{"compound": "diiridium trisulfide", "space_group": "#60", "method": "HSE06+D3", "lattice parameter a [Å]": 8.356, "lattice parameter b [Å]": 5.945, "cell length c [Å]": 6.082}
{"compound": "calcium metaniobate", "space_group": "#60", "method": "revPBE", "V/N [Å3/atom]": 13.4, "experiment": "volume 12.41 Å³/atom (diffraction)"}
{"compound": "thorium oxide telluride", "space_group": "#129", "method": "DFT-PBEsol", "lattice parameter a [Å]": 4.103, "cell length c [Å]": 7.501, "experiment": "a = 4.128, c = 7.558 Å (diffraction)"}
{"compound": "spinel zinc gallium oxide", "space_group": "#227", "method": "r²SCAN+D4", "remark": "the highest of several", "LO phonon frequency at Γ [cm^-1]": 676}
{"compound": "auric chloride", "space_group": "#14", "method": "LAK", "V/N [Å3/atom]": 26.9, "experiment": "volume 26.81 Å³/atom (diffraction)"}
{"compound": "MnP-type chromium monoarsenide", "method": "DFT-HSE06", "remark": "in its own antiferromagnetic order", "total magnetic moment per atom [μ_B/atom]": 0.00, "experiment": "CrAs (zincblende, F-43m): saturation moment per atom 1.5 μB (film, 300 K, epitaxial on GaAs(001), field in plane, SQUID magnetometry)"}
{"compound": "ZnWO4", "space_group": "P2/c", "method": "RPBE", "remark": "it relaxed far from the starting structure; without LO-TO splitting", "maximum zone-center phonon frequency (no LO-TO splitting) [cm^-1]": 868, "experiment": "highest zone-centre phonon 906.9 cm⁻¹ (wolframite, 298 K, highest Raman-active mode, Ag; infrared modes not listed, Raman spectroscopy)"}
{"compound": "WB4", "space_group": "P63/mmc", "method": "DFT-PBEsol", "stiffness matrix element C33 [GPa]": 1002, "stiffness matrix element C44 [GPa]": 173, "stiffness matrix element C66 [GPa]": 220}
{"compound": "A15 Mo3Al", "space_group": "#223", "method": "rVV10", "E_form [eV/atom]": -0.22}
{"compound": "wolframite-type MgMoO4", "space_group": "P2/c", "method": "r²SCAN+D4", "lattice parameter a [Å]": 4.676, "lattice parameter b [Å]": 5.679, "cell length c [Å]": 4.873, "beta [deg]": 89.94}
{"compound": "GdPt", "space_group": "#62", "method": "LAK", "total magnetic moment per atom [μ_B/atom]": 3.71, "experiment": "saturation moment per atom 3.35 μB (polycrystal, 4.2 K, spontaneous magnetization)"}
{"compound": "perovskite neodymium scandium oxide", "method": "PBE0", "E_form [eV/atom]": -3.66}